NiVTe2 in Pmna, No. 53 | r2SCAN+rVV10 | maximum local moment m_max 1.72 μB | spontaneous magnetization 0.00 T | magnitude of the spin polarization at the Fermi level 0.0 % | energy of the lowest non-ferromagnetic order relative to the ferromagnetic state -48 meV per magnetic atom
K2Mn2FeS4 in Ccc2 | PBE | maximum local moment m_max 3.61 μB | spontaneous magnetization 0.24 T
Mg3Cr2ReO8 in P-4m2, No. 115 | r2SCAN | maximum local moment m_max 2.26 μB | spontaneous magnetization 0.00 T | energy of the lowest non-ferromagnetic order relative to the ferromagnetic state -159 meV per magnetic atom
ZnNi4GeO8 in F-43m | r2SCAN+U | maximum local moment m_max 1.48 μB | spontaneous magnetization 0.50 T | magnitude of the spin polarization at the Fermi level 100 % | energy of the lowest non-ferromagnetic order relative to the ferromagnetic state 7 meV per magnetic atom
Sr3FeRuO7 in I4mm | r2SCAN | maximum local moment m_max 3.55 μB | spontaneous magnetization 0.00 T | magnitude of the spin polarization at the Fermi level 0.0 % | energy of the lowest non-ferromagnetic order relative to the ferromagnetic state -6 meV per magnetic atom
Sr3Mn4O9 in P-6m2, No. 187 | r2SCAN+U | maximum local moment m_max 4.19 μB | spontaneous magnetization 0.00 T | energy of the lowest non-ferromagnetic order relative to the ferromagnetic state -69 meV per magnetic atom
ScCr2NbS6 in R-3 | r2SCAN+rVV10 | maximum local moment m_max 2.89 μB | spontaneous magnetization 0.48 T | energy of the lowest non-ferromagnetic order relative to the ferromagnetic state 16.1 meV per magnetic atom
calcite-type NiCO3 | r2SCAN+U | maximum local moment m_max 1.72 μB | spontaneous magnetization 0.00 T | energy of the lowest non-ferromagnetic order relative to the ferromagnetic state -4.4 meV per magnetic atom [experiment: ordered moment 1.9 μB (for Ni, at 4.5 K, by neutron diffraction, on a powder)]
Y6NiAl2 in Fm-3m, No. 225 | r2SCAN (remark: the magnetic order is undecided) | maximum local moment m_max 0.09 μB | spontaneous magnetization 0.09 T | magnitude of the spin polarization at the Fermi level 26 % | energy of the lowest non-ferromagnetic order relative to the ferromagnetic state 3 meV per magnetic atom
Gd2Os5Ga9 in I4/mmm | r2SCAN | maximum local moment m_max 7.05 μB | spontaneous magnetization 0.00 T | magnitude of the spin polarization at the Fermi level 0.0 % | energy of the lowest non-ferromagnetic order relative to the ferromagnetic state -10 meV per magnetic atom
Nb3Fe8Al9 in P4/mmm, No. 123 | r2SCAN | maximum local moment m_max 2.02 μB | spontaneous magnetization 0.00 T | magnitude of the spin polarization at the Fermi level 0.0 % | energy of the lowest non-ferromagnetic order relative to the ferromagnetic state -46.2 meV per magnetic atom
TiNbO4 in Cmmm, No. 65 | r2SCAN | maximum local moment m_max 0.28 μB | spontaneous magnetization 0.14 T | magnitude of the spin polarization at the Fermi level 70 % | energy of the lowest non-ferromagnetic order relative to the ferromagnetic state 10 meV per magnetic atom